Q: What does rev-vdW-DF2 give for KTlBa2Br6 (space group R3)?
A: The C13 is 11.83 GPa, the C33 is 11.98 GPa, the C44 is 3.30 GPa, the Poisson's ratio ν_H in the Hill approximation is 0.394, the polycrystalline longitudinal elastic wave velocity v_l is 2.166 km s⁻¹ and the S-wave velocity of the polycrystalline material is 0.906 km s⁻¹.

Q: What does PET-OMAD-S (machine-learned potential) give for HfPd2 (space group Immm) (on the lattice of TaPd2) (remark: without LO-TO splitting)?
A: The highest Γ-point phonon frequency is 202 cm^-1.

Task: estimate the PBEsol result for CsKS (space group R3̄m).
Answer: Hill-averaged shear modulus G_H 7.66 GPa, polycrystalline Young's modulus (Hill) 19.98 GPa, C11 25.91 GPa, C12 11.62 GPa and C13 13.17 GPa

Q: What does PBEsol give for Sc₂AlN₃ (space group Pmmn)?
A: The directional harmonic mean hole mass ⟨1/m_h*⟩⁻¹ is 0.397 m_0, the Hill-averaged shear modulus G_H is 159.9 GPa, the polycrystalline Young's modulus (Hill) is 387.6 GPa, the Poisson's ratio ν_H in the Hill approximation is 0.212 and the polycrystalline longitudinal elastic wave velocity v_l is 10.11 km s⁻¹.

Task: estimate the MS1 result for wolframite-type MgMoO₄ (remark: doubtful: it includes the strain energy of another functional's geometry).
Answer: formation enthalpy -2.36 eV per atom
In experiments on MgMoO4 (C2/m), the formation enthalpy is -329.9 kcal/mol (298 K).

Task: estimate the r²SCAN result for WVC2 (space group P31m).
Answer: resistivity ρ at 300 K 45.6 μΩ·cm

Task: estimate the MACE-MPA-0 (machine-learned potential) result for Mg₃BN₃ (space group P4/mmm).
Answer: Θ_D (elastic) 639.8 K

Task: estimate the HSE06 result for SrCa₂LaRh (space group P4/mmm).
Answer: mean atomic volume 37.5 Å³/atom

Q: What does MACE-MPA-0 (machine-learned potential) give for NaAg₂InCl₆ (space group R3)?
A: The C44 is 4.78 GPa, the Poisson's ratio ν_H in the Hill approximation is 0.391, the polycrystalline longitudinal elastic wave velocity v_l is 3.049 km s⁻¹, the S-wave velocity of the polycrystalline material is 1.288 km s⁻¹ and the Θ_D (elastic) is 146.8 K.

Task: estimate the r²SCAN result for Hg₂MgZn₃S₆ (space group Cm) (sheared by +4.5% between the [001] and [010] axes).
Answer: computed energy band gap 1.19 eV

Q: What does evGW0@r2SCAN give for NaLiZrSe₃ (space group C2/m)?
A: The computed energy band gap is 2.25 eV.

Q: What does PBEsol give for CdZn₅STe₄Se (space group Cm)?
A: The bulk modulus B_0 is 53 GPa.

Q: What does r²SCAN give for B2NP (space group I-42d)?
A: The formation enthalpy is -0.49 eV per atom.

Q: What does PBEsol give for 2H-Si (-2% (112̄0) biaxial strain)?
A: The mean atomic volume is 19.5 Å³/atom.
In experiments on unstrained Si (Fd-3m), the volume is 20.02 Å³/atom (298 K, diffraction).

Task: estimate the evGW0@r2SCAN result for GaAs (space group P4₂/mnm) (+2.4% (001) biaxial strain).
Answer: computed min. direct gap 1.243 eV
In experiments on unstrained GaAs (F-43m), the band gap is 1.43 eV (bulk).

Q: What does PBEsol give for Ti₃N₄ (space group Pnma)?
A: The softest optical mode frequency at q = 0 (negative if unstable) is 37.91 cm^-1.